| crystal | space group | system | functional | remark | result | measured |
|---|---|---|---|---|---|---|
| Cd2SnGeP4 | #82 | - | the study of doping limits (r2SCAN, against HSE06's band edges) | - | n-type doping limit below the conduction-band bottom -0.153 eV; p-type doping limit above the valence-band top 0.17 eV | - |
| WB4 | P63/mmc | - | DFT-r2SCAN | - | density 9.13 g/cm³; energy above competing phases 8 meV/atom; cohesive energy 6.79 eV/atom; states at Fermi level 0.09 per eV per atom | - |
| Zr4IrCu | #97 | - | DFT-r2SCAN | - | volume 19.5 Å³/atom | - |
| Au5Ga2 | #62 | - | DFT-r2SCAN | - | volume 18.4 Å³/atom | - |
| kesterite Ag2ZnSnTe4 | - | - | r2SCAN+rVV10 | - | computed band gap 0.41 eV | - |
| Pd8Ge2As | #12 | - | DFT-r2SCAN | - | volume 15.2 Å³/atom | - |
| NbV | Pm-3m | (210) surface | DFT-r2SCAN | - | surface energy 2.38 J/m2 | - |
| AgTaWO6 | #146 | - | DFT-HSE06 | - | computed least direct gap 3.12 eV | - |
| Nb5Se4 | I4/m | - | DFT-r2SCAN | - | shear modulus 54 GPa; Young's modulus 141 GPa | - |
| In32AsP31 | #215 | - | r2SCAN+rVV10 | - | shear modulus 34 GPa; Young's modulus 87 GPa | - |
| LiMgPt2Al2 | P-3m1 | (11-20) surface | DFT-r2SCAN | - | work function 4.46 eV | - |
| Ti3SnO8 | #65 | - | r2SCAN+rVV10 | - | shear modulus 112 GPa; Young's modulus 289 GPa | - |
| YMgSn2 | #121 | (100) facet | DFT-r2SCAN | - | work function 4.17 eV | - |
| Zr8N5 | C2/m | (20-1) surface | DFT-r2SCAN | - | surface energy 2.12 J/m2 | - |
| Rb2Zn2O3 | #12 | - | DFT-r2SCAN | - | net moment 0.00 μB/atom | - |
| PbY2Te4 | Pnma | - | r2SCAN+rVV10 | - | net moment 0.00 μB/atom | - |
| Lu7Fe2Te2 | Imm2 | no spin | DFT-r2SCAN | - | volume 24.0 Å³/atom | - |
| BaSi4O9 | P321 | - | r2SCAN, of the electrons alone, at long wavelengths | - | refractive index 1.692; birefringence 0.037 | - |
| CaCu5-type LaNi5 | P6/mmm | - | DFT-r2SCAN | - | density 8.56 g/cm³; energy above competing phases -33 meV/atom; cohesive energy 4.77 eV/atom; states at Fermi level 0.70 per eV per atom | density 8.27 g/cm³ (CaCu5 type, calculated from unit cell) |
| Pd20Te7 | R-3 | - | DFT-r2SCAN | - | surface energy of the lowest termination of the easiest face 0.48 J/m²; work function of the lowest termination of the easiest face 4.76 eV | - |
| RuIr2Si2 | #164 | (01-11) facet | DFT-r2SCAN | - | surface energy 2.19 J/m2 | - |
| VTe | P4/nmm | - | r2SCAN+rVV10 | - | volume 25.4 Å³/atom | VTe (P63/mmc): volume 20.61 Å³/atom (diffraction) |
| Co5Ga | #12 | aluminum interstitial | DFT-r2SCAN | with one Co atom pushed out of its site, with the framework broken | binding energy of one added Al atom -2.94 eV | - |
| Hf2B3 | #63 | aluminum interstitial | DFT-r2SCAN | with one B atom pushed out of its site, with the framework broken | binding energy of one added Al atom -4.77 eV | - |